How well do first-principles methods describe (N3S4)(NO3) (P21/c)?

Volume: calculated: HSE06+D3 16.07 Å³/atom; r2SCAN+rVV10 15.55 Å³/atom; rev-vdW-DF2 16.03 Å³/atom | experiment: 16.30 Å³/atom (diffraction)